First-principles data

DFT-PBEsol gives AgZnF3 (Pnma, no. 62) a calculated min. direct gap of 1.254 eV. As measured, CO2 (Pa-3) has a volume of 14.82 Å³/atom (150 K, diffraction). DFT-PBEsol gives α-cristobalite-like CO2 a volume per atom of 7.6 Å3/atom. DFT-PBE gives Ca3Mn2O7 (Cmcm, no. 63) (-1.2% [001] uniaxial strain) a conduction-band effective mass of 1.03 mₑ. As measured, Sb2Te3 (R-3m) has a volume of 31.24 Å³/atom (diffraction). PBEsol+D3(BJ) predicts that Sb2Te3 (R-3m, no. 166) has a volume per atom of 29.8 Å3/atom. rSCAN gives SnGe2S3 (P-3m1, no. 164) (remark: doubtful: it includes the strain energy of another functional's geometry) an enthalpy of formation of -0.22 eV per atom. DFT-PBEsol gives PdNiSi2 (P4mm, no. 99) a bulk modulus K of 179 GPa. PET-OMAD-S (machine-learned potential) predicts that CdZnTe2 (P3m1) (-3% biaxial strain in the (0001) plane) has a lowest optical phonon frequency at Γ (imaginary shown as negative) of 31.84 cm-1. PET-OMAD-S (machine-learned potential) gives InGa2AlSb4 (Pmm2) (-1.5% uniaxial strain along [100]) a strain energy of 1.412 meV/atom and a uniaxial stress (+ tensile, − compressive) of -0.988 GPa. PET-OMAD-S (machine-learned potential) gives AgInBi2 (Immm, no. 71) a bulk modulus K of 56 GPa. DFT-r2SCAN gives ordered PTe0.5Se0.5 (R-3m, no. 166) a DOS near EF (about ±0.2 eV) of 0.441 states/eV per atom. vdW-DF-cx predicts that ordered CdTe0.5Se0.5 (Cm, no. 8) (-1.5% [010] uniaxial strain) has a directionally averaged hole effective mass (harmonic mean) of 0.169 mₑ, a strain energy of 0.709 meV/atom and a uniaxial stress (+ tensile, − compressive) of -0.469 GPa. DFT-PBE predicts that Sc2CrFeO6 (R3, no. 146) has a calculated energy gap of 0.54 eV. When unstrained SiC (3C (zinc blende), F-43m) is measured, the highest zone-centre phonon is 797.5 cm⁻¹ (292 K, FTIR reflectance). DFT-PBEsol predicts that 4H-SiC (P63mc, no. 186) (+1% biaxial (10-10) strain at constant perpendicular cell length) (remark: without LO-TO splitting) has a highest-frequency Γ mode without LO–TO splitting of 883 cm-1. PET-OMat-S (machine-learned potential) predicts that Tl4Au6S5 (P31m, no. 157) has a volume per atom of 29.4 Å3/atom. DFT-r2SCAN gives Ti3GaN4 (P3m1, no. 156) a DOS near EF (about ±0.2 eV) of 0.560 states/eV per atom. optB88-vdW predicts that ordered Mg0.5Zn0.5O (P-4m2, no. 115) (-0.75% (001) biaxial strain) has a volume per atom of 12.2 Å3/atom. DFT-PBEsol predicts that YAl4N5 (C2/m, no. 12) has a directionally averaged hole effective mass (harmonic mean) of 0.501 mₑ, a shear modulus (VRH average) of 128.8 GPa, a Young's modulus E in the Hill approximation of 314.1 GPa, a Hill-averaged Poisson ratio of 0.219 and a polycrystalline longitudinal sound velocity of 8.842 km s⁻¹. DFT-PBEsol gives ordered Hf0.5Zr0.5O2 (R-3m, no. 166) an enthalpy of formation of -3.57 eV per atom. DFT-PBE predicts that TiCoGa5 (P4/mmm, no. 123) (+2% [001] uniaxial strain, lateral dimensions fixed) has a nearest-neighbor distance averaged over all atoms of 2.555 Å, a shortest Ga–neighbor distance in the first coordination shell of 2.442 Å and a longest center-to-vertex distance in the Ga coordination polyhedron of 2.884 Å. DFT-PBE gives Zr2Al3C4 (P63/mmc) (+2% biaxial strain in the (11-20) plane) a strain perpendicular to the (11-20) plane of -0.925 %. PET-OMat-S (machine-learned potential) predicts that PtNiSn2 (P-3m1, no. 164) (remark: without LO-TO splitting) has a highest-frequency Γ mode without LO–TO splitting of 226 cm-1. Experiment gives unstrained Ti (P63/mmc) a volume of 17.66 Å³/atom (diffraction). optB88-vdW predicts that fcc Ti (+1.5% (110) biaxial strain) has a volume per atom of 17.4 Å3/atom. DFT-PBEsol predicts that TiIn (P-6m2) has a DOS near EF (about ±0.2 eV) of 1.478 states/eV per atom, a mean magnitude of the group velocity on the Fermi surface of 2.502 10⁵ m/s, a spin polarization near EF of -12.10 % and a highest spin moment of any atom of 0.159 μ_B. DFT-PBE gives MnP-type FeAs (+3% (001) biaxial strain) a magnetization M of 0.00 μ_B/atom. DFT-PBE gives InGaAlN3 (P3m1, no. 156) an elastic Debye temperature θD of 545.6 K. PBE+D3 gives GeSi5N8 (I-4) (+0.8% biaxial strain in the (001) plane) a calculated energy gap of 3.52 eV. Experiment gives unstrained Al2O3 (R-3c) a volume of 8.47 Å³/atom (diffraction). revTPSS gives Al2O3 (R3m, no. 160) (+0.75% (0001) biaxial strain) a volume per atom of 9.3 Å3/atom. r2SCAN+rVV10 predicts that a free-standing 2D crystal of H2FeO2 (isotropic in-plane strain of +0.5%) has a calculated energy gap of 0.18 eV. DFT-PBEsol gives Co2IrPd2Si5 (P4mm, no. 99) a volume per atom of 12.3 Å3/atom. PET-OMAD-S (machine-learned potential) predicts that Zn6AlSn (R-3m, no. 166) has a lowest optical phonon frequency at Γ (imaginary shown as negative) of 35.58 cm-1. DFT-PBE predicts that Sn2GePb5 (Pmm2) (remark: doubtful: it includes the strain energy of another functional's geometry) has an enthalpy of formation of 0.23 eV per atom. DFT-PBE predicts that delafossite PdCoO2 (R-3m, no. 166) (P = 3 GPa) has a ΔV/V of -1.474 %.